First-principles data

r²SCAN run on Ti3In2N [P4132] finished: magnetic moment per atom = 0.00 μB per atom
r²SCAN run on La2Ir3Ge5 [Ibam] finished: ρ = 10.66 g/cc, energy above the lowest-energy combination of other phases = -12 meV per atom, cohesive energy Ec = 5.69 eV atom⁻¹, electronic DOS g(EF) = 0.36 per eV per atom
Boltzmann equation in the hybrid HSE06 run on double perovskite barium nickel tungstate (remark: without scattering by spins) finished: anisotropy factor κ_lat(max)/κ_lat(min) at T = 300 K from the BTE with the HSE06 hybrid functional = 1.00, HSE06 lattice thermal conductivity along the least conductive direction at 300 K = 5.59 W m-1 K-1, average κL at 300 K (HSE06, BTE) = 5.59 W m-1 K-1
r²SCAN run on rock-salt lanthanum monoxide finished: r2SCAN resistivity of a square wire of width 8 nm at 300 K, including any spin-orbit correction = 41.0 μΩ·cm, electron Drude lifetime τD at T = 300 K from r2SCAN, with spin–orbit correction if any = 3.4 fs, ρph(77 K) from Ziman's formula (r2SCAN, with any SOC correction) = 5.30 μΩ·cm, r2SCAN plasma energy including any spin-orbit correction = 6.67 eV, r2SCAN phonon-limited temperature coefficient of resistivity α at 300 K with any correction for spin-orbit coupling = 0.365 % per K, r2SCAN electrical resistivity anisotropy ratio (max/min, including any SOC correction) = 1.00
r2SCAN, Reuss's bound at 300 K run on BaCa2MgSi2O8 [P-3] finished: bulk modulus in the Reuss approximation at T = 300 K from the r2SCAN meta-GGA = 108.5 GPa
r2SCAN+U with independent particles and r2SCAN+U's gap, at long wavelengths run on Cu3Mg2O5 [Cmmm] finished: Δn(ω→0) in the IPA = 0.990, static refractive index in the independent-particle approximation = 2.60
r²SCAN run on zinc oxysulfate [P21/m] finished: V/N = 12.3 Å³/atom [measured: volume 12.29 Å³/atom (diffraction)]
HSE06, with r2SCAN's spin-orbit correction run on Ca4SbBr5 [C2/m] finished: theoretical energy gap of the photodiode's absorbing layer = 1.97 eV
MPB, on r2SCAN with the gap of HSE06 run on SrBe3O4 [P-62c] finished: minimum waveguide pitch (two guides, λ = 1310 nm) = 3505 nm
r²SCAN run on LuCuAs2 [P4/nmm] finished: electron-phonon resistivity at 300 K = 22.6 μΩ·cm
r2SCAN+rVV10 run on Mg4Se3S [Pmm2] finished: elastic shear modulus = 18 GPa, Young's modulus E = 49 GPa
r2SCAN with spin-orbit coupling run on Hg2GeSe4 [I-4] finished: linear-in-k spin-splitting parameter of the conduction band edge from r²SCAN = 0.06 eV Å, relative weight of the Rashba component in the r2SCAN conduction-band-edge spin texture = 0.00 %, fraction of the CBM spin texture along a single axis (r2SCAN) = 50 %, r2SCAN overall share of conduction-band-edge spins along a single axis = 50 %, valley splitting energy at the top of the valence band with the r2SCAN meta-GGA = 0.000 meV